Calculated properties

MgMnHfSe4 [Imma, No. 74] | DFT (r2SCAN) | largest spin moment on one atom 4.501 μB
K2OsBr6(001) slab [C2/m, No. 12], 11.9 Å thick film | hybrid DFT (HSE06) | largest spin moment on one atom 1.465 μB
scheelite-type EuVO4(001) slab, 5.7 Å thick film | DFT (r2SCAN) | largest spin moment on one atom 6.038 μB
Fr3FeF6 [Fm-3m], (110) surface, 13.5 Å film | sX-LDA | largest spin moment on one atom 4.601 μB
DySBr [Pmmn, No. 59], sheet, number of layers: 1 | HSE06+D3(BJ) | largest spin moment on one atom 4.925 μB
NbMoS3Se [Cm, No. 8], sheet, number of layers: 1 | TM | largest spin moment on one atom 0.000 μB
SrCoAsO6 [P312, No. 149] | PBEsol+SOC | largest spin moment on one atom 1.162 μB | largest orbital moment on one atom, in size 0.056 μB
CrGaSe3 [P21/m, No. 11], sheet, number of layers: 1 | DFT (LDA) | largest spin moment on one atom 3.152 μB
MnZnTi2O6 [R3, No. 146] | optPBE-vdW | largest spin moment on one atom 4.322 μB
Ti3Pd4In2 [P-3m1], (0001) surface, 8.5 Å film | DFT-PBEsol (remark: doubtful) | largest spin moment on one atom 0.000 μB
La2FeSnO6 [R-3, No. 148] | DFT-PBEsol (remark: not the ground state) | largest spin moment on one atom 3.417 μB
TiVO4(010) slab [Imm2, No. 44], 3.8 Å thick film | LDA+U (remark: doubtful) | largest spin moment on one atom 0.657 μB
AuCrTe2 [R-3m, No. 166] | hybrid DFT (HSE06) | largest spin moment on one atom 3.263 μB
BaMg2Sb2 [C2/c], Te substituting for Sb, 1 in 16 | DFT-PBEsol | largest spin moment on one atom 0.063 μB
GdP5 [P21/m, No. 11] | DFT (r2SCAN) | largest spin moment on one atom 7.066 μB
Li2MnF5 [C2/c, No. 15] | mBJ | largest spin moment on one atom 3.635 μB
CuF3 [C2/m, No. 12] | PBEsol+SOC | largest spin moment on one atom 1.045 μB | largest orbital moment on one atom, in size 0.088 μB
MnFe8Pt2Pd [Pm, No. 6], neutral Mn antisite on the Fe site (Mn(Fe)) (site 2 of 5), supercell size: 24 atoms | DFT-PBEsol (remark: not the ground state) | largest spin moment on one atom 3.067 μB
CoAs2O6 [P-31m], (10-11) surface, 6.1 Å film | DFT-PBEsol (remark: not the ground state) | largest spin moment on one atom 2.455 μB
Cs2KCrBr6(110) slab [Fm-3m, No. 225], 7.9 Å thick film | r2SCAN+rVV10 | largest spin moment on one atom 2.936 μB
SrFeO2Cl(110) slab [C2/m, No. 12], 10.8 Å thick film | r2SCAN+rVV10 (remark: not the ground state) | largest spin moment on one atom 3.915 μB
Cr2Se3 [P-31c, No. 163] | hybrid DFT (HSE06) | largest spin moment on one atom 3.208 μB; vs observed: Cr2Se3 (R-3): ordered moment 2.6 μB (for Cr, 6.5 K, quoted from the magnetic structure study of Adachi et al.)
Rb2YScSe4 [P2/m], Hf substituting for Sc, 1 in 4 | AK13 | largest spin moment on one atom 0.470 μB
NiSe2O5 [C2/c, No. 15] | optB88-vdW | largest spin moment on one atom 1.560 μB
InGaZnO4 [R3m, No. 160], substitutional Ir impurity at the Ga site (Ir(Ga)), substituted fraction x = 1/4 | HLE16 (remark: doubtful: differences from other cells or methods may come from unequal k-meshes, smearings or other settings) | largest spin moment on one atom 1.492 μB
Cs2CuMnI5Cl [Fmm2, No. 42] | hybrid DFT (HSE06) | largest spin moment on one atom 4.236 μB
ordered UNI0.5Cl0.5 [P4mm, No. 99] | DFT (r2SCAN) | largest spin moment on one atom 2.005 μB
CrSbSe3 [Pnma, No. 62] | DFT (LDA) | largest spin moment on one atom 3.339 μB
Rb2CdNiF6 [Fm-3m, No. 225] | TM (remark: not the ground state) | largest spin moment on one atom 1.725 μB
BaCo2F6(11-20) slab [P-31m, No. 162], 10.6 Å thick film | DFT (r2SCAN) | largest spin moment on one atom 2.677 μB
Mg2VI6 [C2/m, No. 12] | r2SCAN+SOC | largest spin moment on one atom 2.665 μB | largest orbital moment on one atom, in size 0.014 μB
rutile NiF2 [P42/mnm] | N12 | largest spin moment on one atom 1.576 μB; vs observed: ordered moment 2 μB (tetragonal, for Ni, 23 K)